First-principles data

With BEEF-vdW, we obtain for YInSe₃ (R3c, no. 161) a formation energy from the elements of -1.15 eV per atom. Calculations on HfTi2Cr (Immm) with r²SCAN yield a volume per atom of 16.9 Å³ per atom. Calculations on YScCTe (P-3m1, no. 164) with PBEsol yield a volume per atom of 19.6 Å³ per atom. Calculations on BaB₂PbO₆ (R-3, no. 148) (biaxially strained by +3% in the (10-10) plane, cell otherwise fixed) with r²SCAN (remark: without LO-TO splitting) yield a highest phonon wavenumber at q = 0 (without LO–TO splitting) of 1180 1/cm. With r2SCAN+rVV10, we obtain for Co2Ni2GaHg3 (Fmmm) a calculated energy band gap of 0.00 eV. Calculations on aluminum arsenate (Cmcm, no. 63) with GW (G₀W₀@HSE06) yield a calculated Eg^dir of 6.583 eV. Calculations on Zr₂ZnAl (I4/mmm, no. 139) with PBEsol yield a lowest optical phonon frequency at Γ (imaginary shown as negative) of 145.6 1/cm. With GFN1-xTB (tight binding), we obtain for boron phosphide (P-6m2, no. 187) (remark: doubtful: it relaxed to a cell whose proportions differ from the given one's by over 8%) a volume per atom of 11.0 Å³ per atom. In the lab, BP (F-43m) shows a volume of 11.68 Å³/atom (diffraction). With HSE06, we obtain for YIn₂GaN₄ (P-42m, no. 111) (remark: without LO-TO splitting) a highest phonon wavenumber at q = 0 (without LO–TO splitting) of 637 1/cm. Calculations on PdIn₂SnBi (P3m1, no. 156) with PET-OMat-S (machine-learned potential) (remark: without LO-TO splitting) yield a highest phonon wavenumber at q = 0 (without LO–TO splitting) of 143 1/cm. With r²SCAN, we obtain for NaScS₂ (R3m, no. 160) a me* of 0.89 m0. With r2SCAN-L, we obtain for Pd₂Ag₂Zn (I4/mmm, no. 139) a volume per atom of 15.8 Å³ per atom. Calculations on AuSbO4 (I-4) with LDA yield a hole effective mass (harmonic mean over directions) of 2.014 m0. Calculations on AgCuHgSnS₄ (I-4, no. 82) with AM05 yield a volume per atom of 22.5 Å³ per atom. Calculations on RbO₂Cl (Cmcm, no. 63) ((001) biaxial strain, ε = +1%) with r²SCAN yield a total (electronic + ionic) dielectric constant of 5.6. Calculations on BeHgCdTe3 (Imm2) with PBEsol yield a formation energy from the elements of -0.24 eV per atom.